crystal; symmetry; system; method; volume per atom [Å³ per atom]; measured
orthorhombic Ti4C3; Cmmm; -; r²SCAN; 11.6; -
monoclinic KAgSe2; P2_1/c; -; r2SCAN+rVV10; 28.1; -
PtZn3; Pm-3m; -; r²SCAN; 14.0; -
tetragonal HgAl2GeAs4; I-42m; -; r2SCAN+rVV10; 23.7; -
orthorhombic Au4Cd3Zn; Cmmm; -; r²SCAN; 18.0; -
cubic Na3NbO4; I-43m; -; r²SCAN; 12.1; Na3NbO4 (C2/m): volume = 12.25 Å³/atom (300 K, diffraction)
KV4O10F; Cm; -; r²SCAN; 15.3; -
rhombohedral CdTe; R3m; -; HSE06+D3; 33.5; CdTe (F-43m): volume = 34.01 Å³/atom (diffraction)
monoclinic Rh8Zn3Si5; Pm; -; r²SCAN; 13.9; -
trigonal Zr3Ni2CuSn3; P3m1; -; r²SCAN; 19.3; -
rhombohedral Zn3Al; R-3m; -; r²SCAN; 14.8; -
hexagonal Mg2Ni3O8; P6_3mc; -; r2SCAN+U; 9.7; -
monoclinic NiScO3; P2_1/c; -; r2SCAN+U; 9.6; -
monoclinic Mg2Si2As3P; C2; -; r²SCAN; 22.7; -
tetragonal Hg2ZnAu2Te4; I-42m; -; r2SCAN+rVV10; 31.6; -
Mg2Ni9Ge8; P6/mmm; -; r²SCAN; 13.3; -
cubic Pd6TeO8; Fm-3m; -; r2SCAN+rVV10; 14.6; -
hexagonal Cu3Ga; P6_3/mmc; -; r²SCAN; 12.1; -
orthorhombic HfSe5; Cmcm; -; rev-vdW-DF2; 25.9; -
tetragonal RbLaIn4I8; I-4; -; r2SCAN+rVV10; 39.2; -
rhombohedral YAlF6; R-3; -; r²SCAN; 14.7; -
hexagonal Na5Cd12In12; P-6m2; -; r²SCAN; 27.0; -
triclinic GaVO3; P-1; -; r2SCAN+U; 10.9; -
tetragonal Hf3Zr4GeO16; P-42m; -; HSE06; 10.9; -
hexagonal NaTi2Br3Cl6; P6_3/m; no spin; r2SCAN+U+rVV10; 25.9; -
GeSi4O2S4; I-4m2; -; r²SCAN; 22.9; -
scheelite-type PrVO4; -; -; r2SCAN+U; 13.1; -
cubic Y3MgC; Pm-3m; -; r²SCAN; 24.9; -
cubic Rh2O3; Ia-3; -; r²SCAN; 10.9; -
rhombohedral MgW6O12; R3; -; r²SCAN; 12.8; -
tetragonal Sc3Ir4Al; P4/mmm; -; PBEsol; 15.5; -
triclinic BONH2; P-1; -; HSE06+D3; 8.3; -